Simulation summary

GeScSbS4 (space group R3m, rhombohedral) | r2SCAN (remark: doubtful: it includes the strain energy of another functional's geometry) | formation energy: -0.9 eV/atom
Ta3NbIr4 (space group I4/mmm, tetragonal) | rSCAN | calculated band gap: 0.0 eV
diantimony triselenide (space group C2/m, monoclinic) | LDA | volume: 25 Å³/atom; vs lab value: Sb2Se3 (Pnma): volume 26.92 Å³/atom (diffraction)
NaLaSn2O6 (space group P4/mmm) | MACE-MPA-0 (machine-learned potential) | elastic constant C44: 61.91 GPa | Poisson's ratio (Hill average): 0.290 | longitudinal speed of sound in a polycrystal: 6.471 km/s | transverse speed of sound in a polycrystal: 3.522 km/s | elastic Debye temperature: 490.1 K
Nb2C (space group Pnma) | WC | density of states within about 0.4 eV of the Fermi level: 0.447 states/eV per atom
AuBS2 (space group I-42d, tetragonal) | PBE+D3(BJ) | calculated smallest direct gap: 1.541 eV
RuGe (space group P63/mmc), started as wurtzite | SCAN (remark: doubtful: it includes the strain energy of another functional's geometry) | formation energy: 0.1 eV/atom
Ba2RuNbO6 (space group P4/mmm), +1.5% biaxial strain in the (110) plane | vdW-DF2 | calculated band gap: 0.0 eV
AgAlSSe (space group Cc, monoclinic) | PET-OMat-S (machine-learned potential) | formation energy: -0.7 eV/atom
Sn2GeSiO8 (space group P2/m, monoclinic), (001)-plane biaxial strain: +2.25% | rigid-ion Morse (force field) | energy relative to the unstrained cell: 12.59 meV/atom | mean in-plane stress, positive in tension: 8.416 GPa
Sc2InAlO6 (space group R3, rhombohedral), (0001)-plane biaxial strain: -1% | r2SCAN | calculated band gap: 4.7 eV
Mg2Cd3Zn3O8 (space group P3m1, trigonal), -1.2% strain applied along the [0001] axis | LDA | volume: 13 Å³/atom
TlKPb2I6 (space group P4/mmm) | PBE | volume: 52 Å³/atom
MoSeTe (space group P-6m2) | PET-OMat-S+D3(BJ) (machine-learned potential) (remark: without LO-TO splitting) | highest zone-center phonon frequency: 337 cm-1
La2MnSn4 (space group Cmmm, orthorhombic) | PBE | lattice constant a: 4.850 Å | lattice constant b: 33.09 Å | lattice constant c: 4.688 Å
IrHf2NbO8 (space group Cmm2), +2.4% uniaxial strain along [100] | LDA | hole mass (harmonic mean over directions): 1.418 m_e | energy relative to the unstrained cell: 8.561 meV/atom | uniaxial stress, positive in tension: 10.04 GPa